First-principles data

Crystal	Symmetry	Case	Method	Result	expt.
Ga$_{2}$Al$_{2}$NP$_{3}$	No. 8	-	HSE06	calculated minimum direct energy gap 1.180 eV; m$_{h}$* (harmonic average over directions) 0.285 m₀	-
GaAlS$_{3}$	No. 36	-0.75% biaxial strain in the (010) plane	HSE06+D3	calculated minimum direct energy gap 3.825 eV; strain energy 1.406 meV per atom; mean in-plane normal stress in the tension-positive convention -1.446 GPa	-
MgSbTe$_{2}$Br	No. 12	on the lattice of MgSbTe2I	HSE06	calculated minimum direct energy gap 1.822 eV	-
YTaO$_{4}$	No. 13	on the lattice of TiTaO4	optPBE-vdW	calculated minimum direct energy gap 4.284 eV	unstrained YTaO4 (C2/c): optical gap = 5.0 eV (single crystal, absorption edge from Tauc plots of polarized transmittance)